Calculations on the (010) surface of ordered Hf<sub>0.5</sub>Zr<sub>0.5</sub>O<sub>2</sub> (Pc) (5.2 Å slab) with DFT-PBEsol yield a surface energy γ of 1.35 J/m^2.

With DFT-PBEsol, we obtain for the zinc zirconium oxide ZnZrO<sub>3</sub> (R3c) a computed E<sub>g</sub> of 3.67 eV.

With DFT (r2SCAN), we obtain for a Ga<sub>Zn</sub> center in ordered Cd<sub>0.75</sub>Zn<sub>0.25</sub>Te (P-43m) (site fraction 1/4) a length of lattice vector a of 6.474 Å, an average distance from the impurity site to the 4 nearest atoms of 2.783 Å and a relative change in mean atomic volume of 1.351 %.

With AM05, we obtain for Pt substituting for Ni in D019 ZrNi3 (P63/mmc) (1 in 18) a density of states N(E) averaged over approximately E<sub>F</sub> ± 0.4 eV of 0.363 states/eV per atom.

With DFT-PBEsol, we obtain for a Ga<sub>V</sub><sup>×</sup> center in magnesium gallium vanadium phosphide Mg<sub>2</sub>GaVP<sub>4</sub> (I-4) (32-atom supercell) (remark: doubtful: the moment doesn't fit the electron count, so bands are partly filled on this k-mesh) a net spin magnetization integrated over the cell of 1.224 μB and a maximum spin magnetic moment on a single atom of 0.077 μB.

Calculations on a Te<sub>S</sub> center in zinc-blende HgS (site fraction 1/16) with DFT (LDA) yield an energy of substitution of 0.42 eV.

Calculations on the (010) surface of ordered WSi<sub>1.5</sub>Ge<sub>0.5</sub> (Amm2) (9.1 Å slab) with PET-MAD-S 1.6 (machine-learned potential) yield a surface energy γ of 1.99 J/m^2.

Calculations on the potassium rubidium tin oxide KRbSn<sub>2</sub>O<sub>3</sub> (R-3m) with DFT-PBE yield a density of 4.104 g/cm3, a mean nearest-neighbour distance of 2.362 Å, a length of lattice vector a of 6.166 Å, a unit cell dimension c of 15.12 Å, a Rb–neighbour distance averaged over the 6 closest atoms of 3.085 Å and a K–neighbour distance averaged over the 6 closest atoms of 3.083 Å.

Calculations on an atomically thin sheet of HfSSe (P3m1) (3L) with HSE06@PBE yield a computed E<sub>g</sub> of 1.42 eV.

With MACE-MPA-0 (machine-learned potential), we obtain for Hf<sub>4</sub>TiSnSi<sub>2</sub>O<sub>16</sub> (P-4m2) a shear modulus (VRH average) of 64.22 GPa, a Young's modulus (Voigt–Reuss–Hill average) of 174.2 GPa, a max. Γ phonon freq. (computed cell) of 976.1 1/cm, an energy of mixing ΔE<sub>mix</sub> (reference states: Hf<sub>2</sub>SnSiO<sub>8</sub> and Hf<sub>2</sub>TiSiO<sub>8</sub>, both in space group I-4m2) of 0.929 meV atom⁻¹, a ν (Hill average) of 0.356 and a polycrystalline longitudinal sound velocity of 6.469 km/s.

Calculations on a Vac<sub>Ba</sub><sup>×</sup> center in matlockite-type BaFCl (24-atom cell, chemical potentials of the pure elements) with DFT-PBE yield a ΔE<sub>f</sub> of 11.04 eV.

Calculations on a F<sub>i</sub><sup>×</sup> center in tin germanide SnGe<sub>2</sub> (P3m1) (in the germanium-rich limit, using a cell of 24 atoms) with SevenNet-0 (machine-learned potential) yield a ΔE<sub>f</sub> of -1.97 eV.

With DFT-PBEsol, we obtain for a Vac<sub>As</sub><sup>×</sup> center (site 1 of 2) in Cu<sub>6</sub>As<sub>2</sub>P<sub>3</sub>Br<sub>3</sub> (R3) (28-atom supercell) (remark: doubtful: the moment doesn't fit the electron count, so bands are partly filled on this k-mesh) a net spin magnetization integrated over the cell of 0.795 μB and a maximum spin magnetic moment on a single atom of 0.033 μB.

Experimentally, bulk ZrO2 (P21/c) has a band gap of 5.5 eV. With HSE06@PBE, we obtain for the (001) surface of monoclinic ZrO<sub>2</sub> (10.4 Å slab) a computed E<sub>g</sub> of 5.47 eV.

Calculations on the (11-20) surface of In<sub>2</sub>Al<sub>3</sub>P<sub>2</sub>As<sub>3</sub> (R3m) (8.2 Å slab) with DFT-PBE yield a surface energy γ of 0.59 J/m^2.

With DFT (LDA), we obtain for the (010) surface of Be3ZnSTeSe2 (Cm) (3.8 Å film) an E<sub>vac</sub> − E<sub>VBM</sub> of 5.49 eV.

With LAK, we obtain for Mo4Se7S (R3m) (remark: doubtful: it includes the strain energy of another functional's geometry) a formation energy of -0.68 eV per atom.

Calculations on intermetallic Li<sub>5</sub>Al<sub>4</sub> (P-3m1) with DFT-PBE yield a compression modulus of 42 GPa.

Calculations on a Mn<sub>Co</sub> center in ordered Ta<sub>0.5</sub>Nb<sub>0.5</sub>Co<sub>2</sub> (F-43m) (site fraction 1/16) with TPSS (remark: doubtful) yield a net spin magnetization integrated over the cell of 6.626 μB.

Calculations on HfPtS<sub>2</sub>Se<sub>2</sub> (Imm2) with BLYP (remark: doubtful: it includes the strain energy of another functional's geometry) yield a formation energy of -0.83 eV per atom.

In the lab, GaAl2N3 (alloy, P63mc) shows a band gap of 4.87 eV (film, optical transmittance and reflectance). Calculations on Hg substituting for Ga (site 2 of 2) in GaAl2N3 (Cm) (1 in 6) with HSEsol yield a computed largest gap near E<sub>F</sub> of 2.644 eV, a computed electronic gap between occupied and empty levels of 0.226 eV, a net spin magnetization integrated over the cell of 1 μB and a maximum spin magnetic moment on a single atom of 0.262 μB.

Calculations on Sn substituting for As (site 1 of 2) in Al5P3As2 (R3m) (1 in 8) with PBE0 (remark: doubtful) yield a net spin magnetization integrated over the cell of 0.000 μB and a maximum spin magnetic moment on a single atom of 0.000 μB.

Calculations on ordered InSb<sub>0.75</sub>As<sub>0.25</sub> (P-43m) with DFT-PBEsol (remark: doubtful) yield a H<sub>V</sub> (empirical estimate) of 2.007 GPa, a polycrystalline longitudinal sound velocity of 3.337 km/s, a polycrystalline shear wave velocity of 1.534 km/s and a Debye characteristic temperature from elastic data of 160.3 K.

Calculations on TaMo2N3 (R32) with DFT-PBE yield a formation energy of -0.80 eV per atom.

Calculations on intermetallic AgCu<sub>2</sub>Sn (P-6m2) with DFT-PBEsol yield a computed E<sub>g</sub> of 0.00 eV.

With DFT (r2SCAN), we obtain for InGaAlBSb<sub>4</sub> (Cm) a length of lattice vector a of 15.96 Å, a b-axis length of 4.240 Å and a unit cell dimension c of 7.370 Å.

Calculations on PtCuAl (Ima2) with RPBE (remark: doubtful: it includes the strain energy of another functional's geometry) yield a formation energy of -0.44 eV per atom.

With DFT-PBE, we obtain for a Si<sub>C</sub><sup>×</sup> center (site 5 of 5) in Si<sub>6</sub>C<sub>5</sub>Ge (Cm) (24-atom cell, chemical potentials of the pure elements) a ΔE<sub>f</sub> of 3.01 eV.

With MACE-MPA-0 (machine-learned potential), we obtain for intermetallic Ir<sub>3</sub>Pd (Pm-3m) a shear modulus (VRH average) of 156.3 GPa, a Young's modulus (Voigt–Reuss–Hill average) of 404.6 GPa, a max. Γ phonon freq. (computed cell) of 187.8 1/cm, an enthalpy of mixing ΔH<sub>mix</sub> with respect to pure Fm-3m palladium and Fm-3m iridium of 158.8 meV atom⁻¹, a ν (Hill average) of 0.294 and a polycrystalline longitudinal sound velocity of 5.238 km/s.

With hybrid DFT (HSE06), we obtain for the (100) surface of ruthenium nickel silicide RuNiSi<sub>2</sub> (Pmn2<sub>1</sub>) (6.0 Å slab) a computed E<sub>g</sub> of 0.00 eV.

With SevenNet-l3i5 (machine-learned potential), we obtain for SnSiGe2 (Pmm2) an average volume per atom of 25.4 Å3/atom.

As measured, SiC (F-43m) has a band gap of 2.3 eV (β, sphalerite, 298 K). With HSE06@PBE, we obtain for 3C-SiC a computed E<sub>g</sub> of 2.28 eV.